Simulation summary

Calculations on SnCd₃O₄ (P3m1, No. 156) with LAK yield a N(E) within ~0.2 eV of E_F of 0.137 states/eV per atom.
Calculations on Cd₅SeTe₄ (I4/mmm, No. 139) with GGA-PBEsol yield a volume per atom of 26.1 Å³/atom.
Calculations on Mn2FeTe3 (R-3c) (at 4 GPa) with GGA-PBEsol yield a unit-cell edge length a of 6.896 Å, a unit cell dimension c of 15.10 Å, a ρ of 8.791 g/cm^3, an average nearest-neighbour interatomic distance of 2.562 Å, a minimum first-shell coordination distance d_min of Te of 2.615 Å and a maximum first-shell bond length around tellurium of 2.629 Å.
With GGA-PBEsol, we obtain for Mg₃SSe₂ (I4̄m2, No. 119) a ρ of 2.924 g/cm^3, an average nearest-neighbour interatomic distance of 2.514 Å, a unit-cell edge length a of 4.135 Å, a unit cell dimension c of 17.47 Å and a mean distance between the magnesium site and the 4 closest atoms of 2.529 Å.
Calculations on Pb₆HgZnSe₈ (P2/m, No. 10) (+2.4% biaxial (001) strain at constant perpendicular cell length) with GGA-PBE yield a directional harmonic mean hole mass ⟨1/m_h*⟩⁻¹ of 0.342 m0, a ΔE vs. the undeformed cell of 6.365 meV atom⁻¹ and an average in-plane stress (σ_xx + σ_yy)/2 (tensile > 0) of 1.399 GPa.
With DFT-LDA, we obtain for ZrNb₃C₄ (R3̄m, No. 166) a computed band gap of 0.00 eV.
With GGA-PBEsol, we obtain for Mg₄NSbBr₂ (I4̄m2, No. 119) (remark: doubtful: the gap is so narrow that the bands may be crossed or inverted) a computed band gap of 0.12 eV.
With DFT-LDA, we obtain for GaGeSbSe₄ (I4̄m2, No. 119) (under 1.5 GPa) a volume per atom of 22.3 Å³/atom.
With GGA-PBEsol, we obtain for α-WC (+1.2% shear deformation between [11̄00] and [112̄0]) a N(E) within ~0.2 eV of E_F of 0.146 states/eV per atom, a ΔE vs. the undeformed cell of 1.044 meV atom⁻¹ and a τ_shear of 2.743 GPa.
With r2SCAN+rVV10, we obtain for tolbachite (CuCl₂) a lowest Γ-point phonon frequency excluding acoustic modes (imaginary reported as negative) of 99.16 cm^-1.
With r²SCAN, we obtain for Li₄TiCO₆ (C2, No. 5) (under biaxial strain of -1% in the (001) plane) (remark: doubtful) a CBM effective mass of 7.18 m0.
As measured, ZnS (P63mc) has a C33 of 140.8 GPa and a C44 of 29 GPa (single crystal, ultrasonic). Calculations on wurtzite ZnS (P6₃mc, No. 186) with GGA-PBEsol yield a C33 of 149.1 GPa and a C44 of 28.22 GPa.
With GGA-PBEsol, we obtain for Pb₂ZrHfO₆ (Pmm2, No. 25) (under biaxial strain of +2% in the (001) plane) a volume per atom of 14.6 Å³/atom.
When LiFePO4 (Pnma) is measured, the volume is 10.41 Å³/atom (diffraction). Calculations on α-LiFePO₄ with PET-OMat-S (machine-learned potential) (remark: not the ground state) yield a volume per atom of 10.8 Å³/atom.
With AM05, we obtain for Cs₂PbGeI₆ (P4/mmm, No. 123) (under 3 GPa) a directional harmonic mean hole mass ⟨1/m_h*⟩⁻¹ of 0.042 m0.
With TPSS, we obtain for InAlBi2 (Amm2) (remark: doubtful: it includes the strain energy of another functional's geometry) a formation energy per atom of 0.13 eV atom⁻¹.